When MgGa2Se4 (space group No. 82) is calculated with HSE06 hybrid DFT, the computed least direct gap is 2.97 eV. When it is measured, the band gap is 2.96 eV (defect chalcopyrite-like, tetragonal, powder, 300 K, UV-Vis-NIR diffuse reflectance).
We ran HSE06 hybrid DFT on Cs2GeF6 (space group No. 225) and found that its computed least direct gap is 8.74 eV.
We ran HSE06 hybrid DFT on trigonal Cs3Bi2Br9 and found that its computed least direct gap is 3.23 eV. Measurements on Cs3Bi2Br9 (P-3m1) find an optical gap of 2.58 eV (layered vacancy-ordered triple perovskite, powder, 300 K, diffuse reflectance).
When RbBiO3 (space group No. 63) is calculated with HSE06 hybrid DFT, the computed least direct gap is 1.98 eV.
When KSrTaO4 (space group Cmcm) is calculated with HSE06 hybrid DFT, the computed least direct gap is 4.29 eV, the density is 6.06 g/cm³ and the energy above competing phases is 37 meV/atom.
When Ca3Ti2Ir2O12 (space group No. 6) is calculated with r2SCAN+rVV10, the computed least direct gap is 0.30 eV.
We ran r2SCAN+rVV10 on CsIO2 (space group No. 38) and found that its computed least direct gap is 1.84 eV.
We ran HSE06 hybrid DFT on LiScZrO4 (space group No. 29) and found that its computed least direct gap is 5.73 eV.
When Rb3K3Se4Cl2 (space group No. 189) is calculated with HSEsol, the computed least direct gap is 1.92 eV and the density is 2.96 g/cm³.
We ran HSE06 hybrid DFT on ScHCl2 (space group No. 194) and found that its computed least direct gap is 4.20 eV.
We ran HSE06 hybrid DFT on Ba2PdTeO6 (space group No. 225) and found that its computed least direct gap is 1.81 eV.
When MnGaF6 (space group No. 10) is calculated with r2SCAN+U, the computed least direct gap is 1.76 eV.
When B1 BeO is calculated with HSE06 hybrid DFT, the computed least direct gap is 10.64 eV. When BeO (P63mc) is measured, the band gap is 10.6 eV.
When CdZn4Te5 (space group No. 82) is calculated with HSEsol, the computed least direct gap is 2.05 eV, the density is 5.78 g/cm³ and the energy above competing phases is 4 meV/atom.
We ran HSEsol on K4Sb2Br3Cl9 (space group P-1) and found that its computed least direct gap is 0.86 eV, its computed band gap with spin-orbit coupling is 0.70 eV, its density is 2.89 g/cm³ and its energy above competing phases is 16 meV/atom.
We ran r2SCANh on SrCa2Ge2O7 (space group No. 139) and found that its computed least direct gap is 4.20 eV, its density is 5.20 g/cm³ and its energy above competing phases is 89 meV/atom.